Computed values

keithconnite (Pd₂₀Te₇), gallium substituting for palladium (site 1 of 4), on 1 of 20 sublattice sites by PET-MAD-S 1.6 (machine-learned potential) -> substitution energy -0.29 eV
Ba₄SrSn₃O₁₂ (Im3̄m, No. 229), neutral barium vacancy, pure-element reservoirs, 40-atom supercell by r2SCAN (remark: doubtful: it includes the strain energy of another functional's geometry) -> defect formation enthalpy ΔHf 9.82 eV
B2 NiMn, arsenic substituting for nickel, on 1 of 16 sublattice sites by LDA -> N(E) within ~0.4 eV of EF 0.782 states/eV per atom, spin polarisation near the Fermi level -43.51 %, total spin magnetic moment of the cell 67.04 μB, maximum spin magnetic moment on a single atom 3.587 μB
LaPt2B2C (I4/mmm), (100) surface, 3.8 Å film by PBEsol -> N(E) within ~0.2 eV of EF 0.376 states/eV per atom
AgZnHgGaS₂Se₂ (Cm, No. 8) by SevenNet-0 (machine-learned potential) -> E_f -0.43 eV per atom
Na2CO3 (P63/mmc) by SevenNet-l3i5+D3(BJ) (machine-learned potential) -> cell volume per atom 12.2 A^3/atom; vs observed: Na2CO3 (C2/m): volume 11.52 Å³/atom (diffraction)
La₅Pt₂Sn (Fmmm, No. 69), potassium substituting for lanthanum (3-fold site), on 1 of 20 sublattice sites by r2SCAN -> substitution energy 1.41 eV
(101) Ti₄Fe₅Ga surface (P4/mmm, No. 123), t_film = 5.7 Å by r2SCAN+rVV10 (remark: doubtful: it includes the strain energy of another functional's geometry) -> surface energy γ 2.61 J m-2
(110) Ti₈Ir₂Ga surface (C2/m, No. 12), t_film = 12.3 Å by EV93 -> work function 3.03 eV
PdAsO4 (I41md) by r2SCAN -> calculated band gap Eg 0.00 eV
FePt₂Ni (P4/mmm, No. 123) by PBEsol -> N(E) within ~0.4 eV of EF 0.916 states/eV per atom, spin polarisation near the Fermi level -54.02 %, maximum spin magnetic moment on a single atom 3.186 μB
CaY₃ (P6̄m2, No. 187), hafnium substituting for yttrium (next to 12 Y), on 1 of 27 sublattice sites by r2SCAN -> substitution energy 0.46 eV
HfIrCoAl (F4̄3m, No. 216), neutral cobalt on the hafnium site, supercell of 32 atoms by PBEsol -> N(E) within ~0.4 eV of EF 0.512 states/eV per atom, spin polarisation near the Fermi level 8.52 %, total spin magnetic moment of the cell 9.219 μB, maximum spin magnetic moment on a single atom 1.244 μB
(010) SrRhBi surface (P2₁/m, No. 11), t_film = 4.5 Å by HSE06 -> N(E) within ~0.2 eV of EF 0.738 states/eV per atom
AlGaSeSTe (Cc, No. 9) by mBJ -> me* 0.49 m_e
Cd4ZnS5, (010) film, about 10 Å thick ({110} on the underlying cubic axes), with O for the outermost S by HSE06 -> calculated smallest valence-to-conduction band gap at the same k-point 2.055 eV
InGeI₃ (Cmcm, No. 63) by MACE-MPA-0 (machine-learned potential) -> GH 7.05 GPa, Young's modulus (Voigt–Reuss–Hill average) 18.87 GPa, Poisson's ratio (Voigt–Reuss–Hill average) 0.339, polycrystalline longitudinal sound velocity 2.405 km s⁻¹, polycrystalline transverse sound velocity 1.188 km s⁻¹, θD^el 118.3 K
(110) LaY₃Ag₂ surface (P4/mmm, No. 123), t_film = 5.1 Å by r2SCAN -> average nearest-neighbour interatomic distance 2.978 angstrom, height difference between the highest and lowest nuclei in the film 2.531 angstrom, shortest interatomic distance 2.921 angstrom
FeCo4Ni4 (I4/mmm), (001) surface, 3.5 Å film by HSE06 (remark: doubtful: it includes the strain energy of another functional's geometry) -> surface energy γ 1.70 J m-2
(110) Co₄PdNi surface (Amm2, No. 38), t_film = 5.4 Å by r2SCAN (remark: doubtful: it includes the strain energy of another functional's geometry) -> surface energy γ 2.27 J m-2
KAgRuF₆ (P312, No. 149) by PBEsol+DMFT -> largest paramagnetic-state d-shell local moment at long times 1.874 μB, largest instantaneous d-shell magnetic moment 2.083 μB
SrNiAl₂ (R3m, No. 160) by PBEsol -> cell volume per atom 21.6 A^3/atom
HgZn2Te3 (C2), Ga substituting for Hg, 1 in 4 by PBEsol -> substitution energy 0.39 eV
ordered SrAg₂Sn₀.₅Ge₁.₅ (P4̄m2, No. 115) by r2SCAN -> N(E) within ~0.4 eV of EF 0.399 states/eV per atom